Computed values

Compound, Symmetry, System, Method, Remark, Result, expt.
alpha-SnO, P4/nmm, "sheet, 1 layer", PBE+D3(BJ), -, formation energy -1.22 eV/atom, -
C3 N3 Nb1 Ta5, No. 38, -, r2SCAN, -, volume 11.8 Å³/atom, -
Bi2 Sb2 Se1 Te5, -, "I-for-Te substitution (next to 1 Bi and 2 Sb) in a sheet, I doping level: 20%", PBEsol, doubtful, work function 4.49 eV, -
NaLaO2, -, "(110) film, about 8 Å thick, with Lu for the outermost La", PBEsol, -, ionization energy 4.39 eV, -
Cs2O, Pnnm, -, HSEsol, -, calculated band gap 2.05 eV, Cs2O (R-3m): band gap 2.0 eV
(001) B1 PbSe surface, -, 15.4 Å thick layer, revPBE, -, ionization energy 4.31 eV, -
VTiCN, R3m, "O substituting for N, 14.3% O", WC, -, density of states within about 0.4 eV of the Fermi level 0.435 states/eV per atom, -
sudovikovite (PtSe2), -, "Bi-for-Se substitution, biaxial ε∥ = +1.6% on (0001), doping level 1/18", rSCAN, -, density of states within about 0.4 eV of the Fermi level 0.225 states/eV per atom, -
ordered PbTe0.5S0.5, No. 123, -, PET-OMat-S (machine-learned potential), -, bulk modulus 47 GPa, -
t-Te, -, "neutral Te self-interstitial, 27-atom supercell", PBE+D3(BJ), -, largest shift of a host atom 0.862 Å, -
Al3 In2 S3 Sc1 Te6, -, sheet, PET-MAD-S 1.6 (machine-learned potential), doubtful: the cell and its end members may not have kept one structure, energy of mixing from InAlSTe2 and ScAlSTe2 as such sheets 8.404 meV/atom, -
(110) zinc-blende GaP surface, No. 216, 9.7 Å thick layer, PBE, -, calculated band gap 1.04 eV, bulk GaP (F-43m): band gap 2.26 eV (300 K)